[DFT-r2SCAN] hexagonal antiperovskite SbBa₃N: formation energy = -1.1 eV per atom
[DFT-PBE] InGaAl2O6 in Cm: mean electron effective mass = 0.32 electron masses
[DFT-PBE] orthorhombic PbAs₂S₄ in Pnma: hole mass (harmonic mean over directions) = 0.861 m_e
[rev-vdW-DF2] cubic YN in Fm3̄m, in the unit cell of LuN: density of states within about 0.2 eV of the Fermi level = 0.027 states/eV per atom
[HSE06@PBE] BiSbTe₃, free-standing 2D crystal: calculated smallest direct gap = 1.390 eV
[MACE-MPA-0 (machine-learned potential)] rhombohedral ZnAuAlO₄ in R3m: formation energy = -1.5 eV per atom
[DFT-PBEsol] orthorhombic InSbTeSe in Ima2: volume = 28 Å³ per atom
[DFT-PBEsol] tetragonal ordered Si₁.₅Ge₀.₅C in I4̄m2, under uniaxial strain of -0.8% in the [110] direction: lattice constant a = 3.252 Å, lattice constant c = 14.83 Å, density = 3.830 g/cm³, mean distance to the nearest neighbour = 1.986 Å, shortest distance from Ge to its first shell of neighbours = 2.317 Å, longest distance from Ge to its first shell of neighbours = 2.317 Å
[DFT-r2SCAN] tetragonal WO₂F in P4/mmm: density of states within about 0.2 eV of the Fermi level = 0.315 states/eV per atom, mean Fermi velocity = 6.406 10⁵ m/s
[SevenNet-l3i5 (machine-learned potential)] rhombohedral TiRuO₃ in R3̄ (remark: doubtful: it relaxed to a cell whose proportions differ from the given one's by over 8%; without LO-TO splitting): highest zone-center phonon frequency = 592 cm⁻¹
[MACE-MPA-0+D3(BJ) (machine-learned potential)] Sn4S5Se3 in Pm, Pm order with 50% unlike pairs: volume = 23 Å³ per atom
[DFT-r2SCAN] cubic GeFe₂O₄ in Fd3̄m, at 3 GPa: net magnetic moment = 1.1 μB per atom
[DFT (LDA)] 3R-NbSe2 in R3m: volume = 20 Å³ per atom [experiment: volume 21.62 Å³/atom (diffraction)]
[SevenNet-0 (machine-learned potential)] PdPb2 in I4/mcm: volume = 24 Å³ per atom [experiment: volume 22.95 Å³/atom (diffraction)]
[revTPSS] cubic LuYAl₂O₆ in Fm3̄m: calculated band gap = 3.0 eV
[SCAN] GeSc2Se2Te2 in I-4m2 (remark: doubtful: it includes the strain energy of another functional's geometry): formation energy = -1.1 eV per atom
[HSE06@PBE] hexagonal ordered Na₀.₅Li₀.₅S in P6₃/mmc: calculated band gap = 2.4 eV
[PET-OMat-S (machine-learned potential)] T2-Ta₅B₂Si in I4/mcm: lowest optical phonon at the zone centre (negative if imaginary) = 126.0 cm⁻¹
[DFT-PBEsol] Ba2PbSnO6 in P4/mmm, +1% uniaxial strain along [110], other dimensions held: calculated band gap = 0.0 eV
[SevenNet-l3i5 (machine-learned potential)] orthorhombic W₂MoO₉ in Cmmm, biaxial ε_∥ = +3.6%, (001) plane: volume = 17 Å³ per atom
[HSE06@PBE] orthorhombic GaAl₂Sb₃ in Imm2, under uniaxial strain of +0.75% in the [010] direction: calculated smallest direct gap = 1.550 eV
[DFT-PBE] MgZnO2 in R3m (remark: doubtful: it includes the strain energy of another functional's geometry): formation energy = -2.0 eV per atom
[PBE+D4] orthorhombic BaInO₂I in Cmcm: calculated band gap = 2.2 eV
[DFT-PBEsol] CaSe in Fm-3m: volume = 25 Å³ per atom
[rSCAN] rhombohedral CdMnTe₂ in R3m (remark: not the ground state): largest spin moment on one atom = 4.338 μB
[DFT-PBE] monoclinic Hf₂TiCrN₄ in P2/m, biaxial ε_∥ = +1.5%, (100) plane: volume = 11 Å³ per atom
[LAK] tetragonal Ti₂Ta₂VN₅ in I4mm (remark: doubtful: it includes the strain energy of another functional's geometry): formation energy = -1.3 eV per atom
[PET-OMAD-S (machine-learned potential)] orthorhombic Nb₂O₅ in Cmmm: volume = 14 Å³ per atom [experiment: Nb2O5 (C2/c): volume 11.91 Å³/atom (diffraction)]
[DFT (LDA)] hexagonal CdS, biaxial ε_∥ = +1%, (0001) plane (remark: without LO-TO splitting): highest zone-center phonon frequency = 316 cm⁻¹ [experiment: CdS (F-43m): highest zone-centre phonon 246 cm⁻¹ (film, 4.1 nm, 100 K, in situ resonant Raman)]
[PET-OMat-S (machine-learned potential)] rhombohedral PdIr in R3̄m, biaxial ε_∥ = +2.4%, (0001) plane: energy relative to the unstrained cell = 22.98 meV/atom, mean in-plane stress, positive in tension = 9.804 GPa
[PBE+U] triclinic V₂Mn₂O₃F₉ in P1: volume = 14 Å³ per atom
[SCAN] trigonal CoZnO₂ in P3m1: net magnetic moment = 0.8 μB per atom